HSE06 predicts that Mg2LaZnP3 [P6_3/mmc] has a volume of 22.7 Å³/atom.

PBEsol gives monoclinic tungsten(VI) oxide [P2_1/c] (+1.5% (010) biaxial strain) a volume of 14.1 Å³/atom. As measured, unstrained WO3 (P21/c) has a volume of 13.24 Å³/atom (diffraction).